compound  symmetry  system  functional  remark  result  measured
monoclinic Au2 Ba4 O1 S7 Sr1  Cm, #8  (100) biaxial strain, ε = +1.5%  PET-MAD-S 1.6 (machine-learned potential)  without LO-TO splitting  highest Γ-point phonon frequency 484 cm-1  -
orthorhombic Pt1 Ti1 Zr1  Imma, #74  -  PET-OMAD-S (machine-learned potential)  without LO-TO splitting  highest Γ-point phonon frequency 319 cm-1  -
Hf2GaAs3  P-4m2  -  DFT (PBEsol)  -  B0 122 GPa  -
monoclinic Bi3 Br2 Ca6 I1  C2/m, #12  -  AM05  -  average electron effective mass 0.18 m_0  -
monoclinic S5 Sb4  P2_1, #4  P = 3 GPa  r²SCAN+D3(BJ)  -  distance from antimony to the furthest atom in its first coordination sphere 2.506 Å; relative volume variation -14.05 %  -
monoclinic Co1 Mo6 W1  C2/m, #12  -  HSE06 hybrid DFT  not the ground state  formation enthalpy 0.06 eV atom⁻¹  -
Rb2CdGeS4  I-4  -  MACE-MPA-0 (machine-learned potential)  -  lowest zone-center optical phonon frequency (negative if imaginary) 38.09 cm-1  -
Y2Co2RhSn  C2/m  on the lattice of Y2Co2RhGe  DFT (PBEsol)  -  D(E) averaged from about 0.2 eV below to about 0.2 eV above EF 0.838 states/eV per atom  -
orthorhombic ordered Zr2As0.5P0.5  Imma, #74  -  vdW-DF3-opt2  -  theoretical electronic band gap 0.00 eV  -
trigonal Cd1 Pb5 S5 Se1  P3m1, #156  -  HISS+SOC  -  theoretical electronic band gap 0.67 eV  -
tetragonal Al6 Ir1 La1  P4/mmm, #123  -  r2SCAN meta-GGA  -  theoretical electronic band gap 0.00 eV  -
tetragonal O3 Pt4 S1  I-42m, #121  -  DFT (PBEsol)  -  formation enthalpy -0.34 eV atom⁻¹  -
hexagonal C1 K1  P-62m, #189  -  r2SCAN meta-GGA  -  lowest zone-center optical phonon frequency (negative if imaginary) 32.78 cm-1; ⟨ε∞⟩ 2.550; long-wavelength index of refraction (isotropic average) 1.597; birefringence n∥ − n⊥ relative to the optic axis 0.102  -
NbW4RuC6  P-6m2  -  r2SCAN meta-GGA  -  formation enthalpy -0.08 eV atom⁻¹  -
monoclinic Co1 Pd1 Zn10  C2/m, #12  -  DFT (PBEsol)  -  D(E) averaged from about 0.4 eV below to about 0.4 eV above EF 0.340 states/eV per atom  -
orthorhombic Cd5 Mg1 Te6  C222, #21  [010]–[001] shear strain: +4.5%  AM05  -  theoretical min. direct gap 0.934 eV  -
α-Al4SiC4  -  +2% uniaxial deformation along [1-100]  PBE0  -  theoretical min. direct gap 3.286 eV; E_strain 4.613 meV atom⁻¹; uniaxial stress σ (positive in tension) 6.594 GPa  unstrained Al4SiC4 (hexagonal wurtzite-type Al4SiC4, P63mc): smallest direct gap 3.2 eV (phase modulated spectroscopic ellipsometry)
orthorhombic ordered In0.5Ga0.5S  Ima2, #46  -  r2SCAN meta-GGA  doubtful: two programs disagree under PBEsol  mean nearest-neighbour (NN) spacing 2.407 Å; mean nearest-neighbour (NN) distance of gallium for a coordination number of 4 2.285 Å  -
orthorhombic Ge2 Si1  C222_1, #20  -  PET-OMat-S (machine-learned potential)  -  alloy formation energy referenced to the P43212 phases of germanium and silicon 33.55 meV atom⁻¹  -
monoclinic Ir2 Ta1 Ti1  Pm, #6  lattice fixed to that of ZrTaIr2  DFT (PBEsol)  -  D(E) averaged from about 0.2 eV below to about 0.2 eV above EF 0.734 states/eV per atom; average electron speed at the Fermi level 3.183 10⁵ m/s; unscreened plasma energy averaged over polarisation directions 3.990 eV; direction-averaged ρλ 11.96 10⁻¹⁶ Ω m²  -
D03 Fe3Al  -  +2% biaxial strain in (001), no Poisson relaxation  r²SCAN+SOC  -  magnetic moment 1.92 μB/atom  unstrained Fe3Al (Fm-3m): saturation moment per atom 1.3 μB
orthorhombic Ta1 W1  Cmme, #67  -  DFT (PBEsol)  -  electron-phonon interaction constant lambda 0.380; electron mean free path (EMFP) at room temperature 10.41 nm  -
monoclinic Ra1 Se2  C2/c, #15  -  mTASK  doubtful  hole conductivity effective mass (directional harmonic mean) 1.623 m_0  -
cubic In1 Mg1 Rh1 Ti1  F-43m, #216  -  PET-OMAD-S+D3(BJ) (machine-learned potential)  -  B0 139 GPa  -
cubic Mo1 Ni1 Ti2  Fm-3m, #225  lattice fixed to that of Ti2MoAl  HSE06 hybrid DFT  -  magnetic moment 0.00 μB/atom  -
cubic Al1 Ir1 Pd1 Zr1  F-43m, #216  -  DFT (PBEsol)  without LO-TO splitting  highest Γ-point phonon frequency 256 cm-1  -
monoclinic Hg1 Li2 S3 Se1 Si1  Cm, #8  -  HSE06 hybrid DFT  -  theoretical min. direct gap 2.869 eV  -
hexagonal Mo3 Ni1 Rh2  P-6m2, #187  -  DFT (PBEsol)  -  D(E) averaged from about 0.2 eV below to about 0.2 eV above EF 0.927 states/eV per atom  -
cubic In1 Ir1 Mg1 Zr1  F-43m, #216  -  DFT-LDA  -  lowest zone-center optical phonon frequency (negative if imaginary) 137.8 cm-1  -
monoclinic ordered Mg0.25Zn0.75Se0.5S0.25Te0.25  Pm, #6  -  PET-MAD-S 1.6 (machine-learned potential)  -  shear modulus (VRH average) 25.47 GPa; Young's modulus (Voigt–Reuss–Hill average) 66.30 GPa; frequency of the highest optical mode at Γ in the computed cell 316.8 cm-1; mixing enthalpy with respect to Amm2 MgZn3Se3Te and Amm2 MgZn3S3Te 7.924 meV atom⁻¹; ν (Hill average) 0.302; aggregate compressional wave velocity VP 4.406 km s⁻¹  -
trigonal Cl2 Hg1  P3m1, #156  -  optB88-vdW  -  mean atomic volume 25.8 Å³ per atom  Cl2 Hg1 (Pnma): volume 27.37 Å³/atom (diffraction)
orthorhombic Al1 Ta1 Zr4  Amm2, #38  -  HSE06 hybrid DFT  -  mean atomic volume 20.9 Å³ per atom  -